Formula	Symmetry	System	experiment	Method	Remark	Result
cubic Li2CdPb	Fm-3m	-	-	DFT-LDA	-	density of states within about 0.2 eV of the Fermi level 0.304 states/eV per atom; mean Fermi velocity 10.99 10⁵ m/s; shear modulus (Hill average) 25.28 GPa; Young's modulus (Hill average) 64.09 GPa; elastic constant C11 61.01 GPa; elastic constant C12 38.42 GPa
NbP	I41md	+3% biaxial strain in the (110) plane, other dimensions held	unstrained NbP (non-centrosymmetric tetragonal, I41md): band gap 0 eV (metallic, no gap)	r2SCAN meta-GGA	-	theoretical band gap 0.00 eV
PbSiAs2	-	sheet	-	DFT (PBEsol)	-	theoretical smallest direct gap 0.322 eV
Ga4Se3S	P3m1	-	-	optB88-vdW	-	theoretical band gap 0.81 eV
orthorhombic GaScBN3	Amm2	-	-	rVV10	-	volume 11.7 Å³ per atom
orthorhombic YZr2Ni3Al3	Ima2	-	-	DFT-LDA	doubtful: it includes the strain energy of another functional's geometry	formation energy -0.65 eV per atom
orthorhombic GeHf2O6	C222	-	-	r2SCAN meta-GGA	doubtful	hole mass (harmonic mean over directions) 2.774 m_e
triclinic TaNbP2	P1	-	-	PET-OMat-S (machine-learned potential)	-	volume 16.0 Å³ per atom
CrB-type YSi	Cmcm	-1.2% biaxial strain in the (100) plane	-	DFT-LDA	-	density of states within about 0.2 eV of the Fermi level 0.528 states/eV per atom; mean Fermi velocity 4.333 10⁵ m/s
rhombohedral LaBiAl2O6	R32	-	-	HSE06 hybrid DFT	-	theoretical band gap 3.69 eV
CoNiO2	R-3m	-2.4% biaxial strain in the (0001) plane	-	DFT (PBE)	-	lattice constant a 2.842 Å; lattice constant c 15.55 Å; density 6.852 g/cm³; mean distance to the nearest neighbour 2.083 Å; shortest distance from Co to its first shell of neighbours 2.107 Å; longest distance from Co to its first shell of neighbours 2.107 Å
orthorhombic MgZnO2	Pmma	+1% biaxial strain in the (100) plane	-	PBE+D3(BJ)	-	lattice constant a 4.278 Å; lattice constant b 3.525 Å; lattice constant c 6.066 Å; density 4.418 g/cm³; mean distance to the nearest neighbour 2.021 Å; shortest distance from O to its first shell of neighbours 2.013 Å
rhombohedral InBPAs	R3m	-	-	DFT-LDA	-	elastic constant C44 -9.66 GPa
monoclinic Ag2CeYSe4	C2/m	-	-	HSE06 hybrid DFT	-	magnetic moment 0.12 μB per atom
orthorhombic CeNi4Al	Cmmm	on the lattice of CeNi4Si	-	rSCAN	doubtful	density of states within about 0.2 eV of the Fermi level 0.927 states/eV per atom
monoclinic MoSeTe	Pm	+1% uniaxial strain along [001]	-	rev-vdW-DF2	-	lattice constant a 5.906 Å; lattice constant b 3.415 Å; lattice constant c 13.79 Å; density 7.224 g/cm³; mean distance to the nearest neighbour 2.606 Å; shortest distance from Se to its first shell of neighbours 2.538 Å